Calculated properties

With PBEsol, we obtain for BaSr3Te4 (space group Pm-3m) a crystallographic density D_x of 5.007 g/cc, an average nearest-neighbor distance of 3.355 Å, a unit-cell parameter a of 6.709 Å, an average distance between Ba and its 6 nearest neighbours of 3.355 Å and an average distance between Sr and its 6 nearest neighbours of 3.355 Å.
With PBEsol, we obtain for HAlO2 (space group Pmn21) (+3% biaxial strain in the (001) plane, other dimensions held) an effective mass of electrons of 0.38 m_e.
Calculations on InB3N4 (space group #215) with PET-OMat-S (machine-learned potential) yield a G_VRH of 119.5 GPa, a VRH-averaged elastic modulus E of 310.0 GPa, an elastic tensor component C11 of 410.1 GPa, an elastic tensor component C12 of 176.0 GPa, an elastic tensor component C44 of 121.2 GPa and an isotropic Poisson ratio (VRH) of 0.297.
With PBEsol, we obtain for Be (space group #194) an atomic volume of 7.8 Å^3/atom. In experiments on Be (P63/mmc), the volume is 8.11 Å³/atom (diffraction).
With PBEsol, we obtain for B2 CoAl (space group #221) an atomic volume of 11.2 Å^3/atom.
Calculations on Ni3Sn-type ZrNi3 with r2SCAN yield an atomic volume of 12.8 Å^3/atom. Measurements on it find a volume of 13.13 Å³/atom (diffraction).
Calculations on B2NP (space group #8) with PBE+D3 (remark: without LO-TO splitting) yield a top zone-centre optical mode of 1047 1/cm.
With PBEsol, we obtain for wurtzite AlAs a transverse wave speed c_T in a polycrystalline solid of 3.215 km s⁻¹ and a Debye temperature from elastic wave velocities of 375.4 K. When AlAs (sphalerite, F-43m) is measured, the Debye temperature is 417 K.
Calculations on AlB2-type TaB2 (space group #191) (under 4 GPa) with PBEsol yield an atomic volume of 8.9 Å^3/atom. In experiments on TaB2 (P6/mmm) at ambient pressure, the volume is 8.98 Å³/atom (diffraction).
With HSE06, we obtain for zincblende BeTe (uniaxially strained by -1% along [111]) a calculated minimum direct energy gap of 4.366 eV. As measured, unstrained BeTe (F-43m) has a smallest direct gap of 4.2 eV.
Calculations on TiTaNb2C4 (space group I-4m2) with PBEsol yield a ΔH_f of -0.75 eV per atom.
Calculations on YGaN2 (space group P3m1) (on the lattice of YAlN2) with PBE yield a calculated bandgap energy of 1.09 eV.